| Crystal | Space group | Method | Result | experimental value |
|---|---|---|---|---|
| tetragonal ordered Mg₀.₈Cd₀.₂Te | I4̄ | HSE06+D3 | calculated E_gap 3.14 eV | - |
| hexagonal Hf₂ZrB₆ | P6/mmm | r²SCAN | magnetization M 0.00 μ_B/atom | - |
| NbIn7Sb8 | F-43m | r2SCAN+rVV10 | magnetization M 0.00 μ_B/atom | - |
| 4H-strontium manganite | P6₃/mmc | r2SCAN+U | atomic volume 11.7 Å3/atom | volume 11.64 Å³/atom (diffraction) |
| orthorhombic AcPd₂Pb | Pmma | r²SCAN | shear elastic modulus 21 GPa; Young's modulus 58 GPa | - |
| tetragonal Zn₂SiS₄ | I4̄ | r²SCAN | calculated Eg^dir 3.35 eV | - |
| tetragonal ordered Rb₀.₅K₀.₅Ti₂W₅Bi | P4mm | r2SCAN+rVV10 | area-weighted mean surface energy from the Wulff construction 0.36 J/m2; percentage of total facet area from the dominant form in the equilibrium morphology 88 %; particle flatness (Wulff model) 14.05; elongation of the Wulff shape 1; Wadell sphericity of the Wulff polyhedron 0.37 | - |
| orthorhombic ZnGa₂GeAsP₃ | P2₁2₁2₁ | r²SCAN | magnetization M 0.00 μ_B/atom | - |